Computed values

Formula, Space group, System, Method, Remark, Result, lab value
Ga3InSe3S, -, isolated sheet, r2SCAN meta-GGA, -, a 3.785 angstrom; b-axis length 6.568 angstrom; geometric thickness (center to center of the outermost atoms) 5.070 angstrom, -
Cu2CaS2 (11-20) surface, P-3m1, film 15.4 angstroms in thickness, HSE06 hybrid DFT, -, EA 2.4 eV, -
WBa2O5, Pnma, "lithium at the tungsten position (Li_W), 1 in every 4 substituted", r2SCAN+D3(BJ), -, total spin magnetic moment of the cell 1 μB; maximum local spin moment 0.383 μB, -
Al3Pd2RhZr3 (10-10) surface, P-62m, film 18.5 angstroms in thickness, r2SCAN meta-GGA, -, computed E_gap 0.0 eV, -
AlBNP, P3m1, "(11-20) surface, 4.7 Å film", r2SCAN meta-GGA, -, EA 3.8 eV, -
Hf8CN7, P2/m, "neutral nitrogen-site vacancy (V_N) (site 3 of 5), 32 atoms per supercell, pure elements as reference", r2SCAN+D3(BJ)+SOC, doubtful: it includes the strain energy of another functional's geometry, formation enthalpy 3.9 eV, -
AuCu2La, Cmcm, -, optB86b-vdW, -, electronic density of states near the Fermi level (within about 0.4 eV) 0.544 states/eV per atom, -
AlCoY2, P4/mmm, -, GGA-PBEsol, -, volume per atom 21 A^3/atom, -
monoclinic Ga2S3, Cc, "hafnium at the gallium position (Hf_Ga) (site 2 of 2), 1 in every 12 substituted", GGA-PBEsol, -, ΔE_sub -0.3 eV, -
AlIn2Te4 (101) surface, I-42m, film 17.0 angstroms in thickness, HSE06 hybrid DFT, -, workfunction 4.9 eV, -
Al2ZrSi, I4/mmm, -, r2SCAN meta-GGA, -, a 3.843 angstrom; lattice parameter c 9.008 angstrom, -
LuLiSeS, P1, -, r2SCAN meta-GGA, -, shear sound speed (polycrystalline) 2.331 km s⁻¹; ΘD (elastic) 279.8 K, -
Pt4Fe, I4/m, -, HSE12, -, electronic density of states near the Fermi level (within about 0.4 eV) 0.458 states/eV per atom; degree of spin polarisation around EF -41.42 %; maximum local spin moment 3.832 μB, -
K2S2O5, P21/m, -, r2SCAN+rVV10, -, volume per atom 17 A^3/atom, volume = 17.50 Å³/atom (diffraction)
CoNb2 (101) surface, I4/mcm, film 5.7 angstroms in thickness, HISS+SOC, -, electronic density of states near the Fermi level (within about 0.2 eV) 0.741 states/eV per atom, -
Zn2AgMg (100) surface, I-4m2, film 6.1 angstroms in thickness, DFT-LDA, -, electronic density of states near the Fermi level (within about 0.2 eV) 0.404 states/eV per atom, -
Ga8CoTb2, P4/mmm, "germanium at the gallium position (Ge_Ga) (site 2 of 3), with 12.5% germanium", GGA-PBEsol, not the ground state, electronic density of states near the Fermi level (within about 0.4 eV) 1.216 states/eV per atom; degree of spin polarisation around EF -70.75 %; total spin magnetic moment of the cell 11.31 μB; maximum local spin moment 5.878 μB, -
TaTi2B6, P-31m, "neutral tantalum-site vacancy (V_Ta), 54-atom simulation cell", r2SCAN meta-GGA, -, electronic density of states near the Fermi level (within about 0.4 eV) 0.162 states/eV per atom, -
SnGe4Si (010) surface, Cm, 6.1-Å-thick slab passivated with hydrogen, MACE-MPA-0 (machine-learned potential), -, surface energy γ relative to the bulk crystal and gas-phase H2 0.297 J/m2, -
Co6Nb5Ti, Immm, -, GGA-PBEsol, -, volume per atom 13 A^3/atom, -
KNaLaNbO5, P4/nmm, "(100) surface, 11.5 Å film", HSE06 hybrid DFT, -, EA 1.0 eV, -
HgIn4SeTe2, P2/m, "antimony at the mercury position (Sb_Hg), 1 in every 4 substituted", N12, -, ΔE_sub -0.1 eV, -
ordered Sc8Se0.5S0.5, P-62m, -, r2SCAN meta-GGA, -, electronic density of states near the Fermi level (within about 0.4 eV) 1.045 states/eV per atom; formation energy referenced to the P-62m phases of Sc8Se and Sc8S 1.831 meV/atom, -
CaB2O4, P1, "neutral oxygen-site vacancy (V_O) (site 2 of 4), 28-atom simulation cell", HSE06 hybrid DFT, -, computed largest gap near EF 5.714 eV; computed electronic gap between occupied and empty levels 5.714 eV, -
wurtzite-stannite HgCu2SiS4, -, -, PET-OMat-S (machine-learned potential), -, volume per atom 20 A^3/atom, -
SrPO3F (001) surface, P21/c, film 10.3 angstroms in thickness, vdW-DF3-opt1, -, EA 2.1 eV, -
Hf7TiZn2Ge2C4, Aem2, far pair, PET-MAD-S 1.6 (machine-learned potential), -, E(pair) − E(isolated defects) 0.054 eV, -
MgY2Au, P4/mmm, "(110) surface, 7.8 Å film", AM05, -, computed E_gap 0.0 eV, -
L12 SnNi3, -, "sodium at the tin position (Na_Sn), 1 in every 8 substituted", HSE06 hybrid DFT, doubtful, ΔE_sub 0.8 eV, -
NiBa3O4, R-3c, "rhenium at the nickel position (Re_Ni), 1 in every 4 substituted", GGA-PBEsol, -, total spin magnetic moment of the cell 7 μB; maximum local spin moment 1.140 μB, -
Zr4Hf3N7, C2/m, "neutral hafnium-site vacancy (V_Hf) (site 1 of 2), 42 atoms per supercell, pure elements as reference", r2SCAN+SOC, doubtful: it includes the strain energy of another functional's geometry, formation enthalpy 2.1 eV, -
Heusler SnPd2Mn (110) surface, -, film 4.5 angstroms in thickness, r2SCAN+rVV10, -, workfunction 4.3 eV, -